formula & space group & system & theory & calculated bandgap energy [eV] & expt. \\
\hline
triclinic Ge$_{4}$As$_{3}$PSe$_{4}$ & P1, #1 & - & r²SCAN+D3(BJ) & 0.69 & - \\
Zn3BiI3 & Pm & - & LDA & 0.27 & - \\
tetragonal K$_{2}$NaLuF$_{6}$ & I4/m, #87 & on the lattice of Rb2NaLuF6 & PBEsol & 5.53 & - \\
Bi2OS2 & P4/nmm & +3% biaxial strain in the (001) plane & rVV10 & 0.87 & unstrained Bi2OS2 (tetragonal layered, CeOBiS2 type, P4/nmm): band gap 0.99 eV (powder, diffuse reflectance) \\